rock-salt ScN [Fm-3m], (001) surface, 4.5 Å film by DFT-PBE → ionization energy 3.36 eV
orthorhombic titanium(II) selenide (TiSe) [Pnma, orthorhombic], (001) face, 12.5 Å thin film by DFT-PBE (remark: doubtful: this method may have relaxed the cell to another structure than the given one) → electronic density of states near the Fermi level (within about 0.2 eV) 1.194 states/eV per atom
hexagonal cesium cadmium tribromide (10-10), 20.5 Å thin film by HSE06@PBE → calculated minimum vertical band gap 4.060 eV [experiment: bulk CsCdBr3 (P63/mmc): optical gap = 4.1 eV (experimental value quoted from earlier work)]
monoclinic NiAgCu4 [Cm, monoclinic] by EAM (force field) (remark: doubtful: it relaxed to a cell whose proportions differ from the given one's by over 8%) → lowest zone-centre optic mode frequency (negative when imaginary) 99.88 1/cm
hexagonal TiW2CN2 [P-6m2, hexagonal], neutral nitrogen on the carbon site, 24 atoms/cell by DFT-PBE → electronic density of states near the Fermi level (within about 0.4 eV) 0.203 states/eV per atom
L12 TaIr3 (111) [Pm-3m, cubic], 4.5 Å thin film by DFT-r2SCAN → workfunction 4.90 eV
hcp Pb [P63/mmc] by DFT (LDA) → V/N 29.2 Å^3/atom [experiment: volume = 29.31 Å³/atom (diffraction)]
tetragonal LaFeSi (100) [P4/nmm, tetragonal], 6.1 Å thin film by DFT-PBEsol (remark: doubtful) → workfunction 2.84 eV [experiment: LaFeSi (P4/nmm): work function = 3.2 eV (powder)]